RhCuTe4 (space group #10) ([100] axis strained by +1.6%, remaining dimensions unchanged) was studied in DFT-HSE06, where its calculated band gap equals 0.00 eV. Ba3SiO5 (space group #140) was studied in DFT-HSE06, where its calculated band gap equals 5.01 eV. Within sX-LDA, GaAl3N2P2 (space group #156) is found to have a calculated band gap of 0.00 eV. In2MnZnF6 (space group #225) (biaxial ε∥ = +1%, (110) plane) was studied in DFT-HSE06, where its calculated band gap equals 3.75 eV. SiC (space group C2/m) (-3.6% uniaxial strain along [100], other dimensions held) was studied in DFT-PBEsol, where its calculated band gap equals 0.00 eV. When unstrained SiC (α, P63mc) is measured, the band gap is 2.99 eV (300 K, indirect). KCu3Se2 (space group #164) (lattice parameters set to RbCu3Se2 values) was studied in HLE17, where its calculated band gap equals 2.72 eV. Within r2SCAN0, MgZnO2 (space group #115) is found to have a calculated band gap of 4.49 eV. In experiments on Mg0.5Zn0.5O (alloy), the band gap is 4.5 eV (film). Within r2SCAN+SOC, Ta3Cr (space group P4/mmm) (-2% biaxial strain in the (100) plane) is found to have a calculated band gap of 0.00 eV. SrAlF6 (space group #225) ((001) plane strained biaxially by +3.6%, remaining dimensions unchanged) was studied in OFR2, where its calculated band gap equals 0.00 eV. Within DFT (LDA), MgMnC2O6 (space group #148) ((10-10) plane strained biaxially by -1.5%, remaining dimensions unchanged) is found to have a calculated band gap of 2.32 eV. Fr2PI3Br2 (space group #8) was studied in BEEF-vdW, where its calculated band gap equals 2.06 eV. Within DFT-HSE06, Cs2H2TeSe (space group P1) is found to have a calculated band gap of 3.47 eV. CdZn3Se2Te2 (space group Cm) (+2.4% biaxial strain in the (001) plane) was studied in DFT-HSE06, where its calculated band gap equals 1.37 eV. Within AM05, IrCu3 (space group #47) is found to have a calculated band gap of 0.00 eV. Within HISS, TaW4 (space group #166) (biaxial ε∥ = -1%, (11-20) plane) is found to have a calculated band gap of 0.00 eV. Within B1WC, Ba2ZnSeO6 (space group #225) (biaxial ε∥ = +1.2%, (001) plane) is found to have a calculated band gap of 1.19 eV. Within LC-ωPBE, Ag2ZnSnS4 (space group I-4) is found to have a calculated band gap of 6.76 eV. La2Fe2Al2C (space group #12) was studied in OFR2, where its calculated band gap equals 0.00 eV. Within WC, Zr2SnGeO8 (space group #65) is found to have a calculated band gap of 1.72 eV. SnPtS4 (space group Imma) (on the lattice of SnPtSe4) was studied in DFT-HSE06, where its calculated band gap equals 1.80 eV. MgLuNS (space group #123) (lattice parameters set to MgScNS values) was studied in DFT-r2SCAN, where its calculated band gap equals 0.81 eV. Within DFT-PBEsol, Y2SnN2 (space group I4/mmm) is found to have a calculated band gap of 0.00 eV. Zr2TiPt3GeSi2 (space group Imm2) (+0.75% shear strain between [010] and [001]) was studied in PBE0, where its calculated band gap equals 2.34 eV. Within r2SCAN+SOC, Heusler Co2MnGa (+4.5% [111] uniaxial strain) is found to have a calculated band gap of 0.00 eV. Experiment gives unstrained Co2MnGa (Fm-3m) a band gap of 0 eV (a metal, no gap).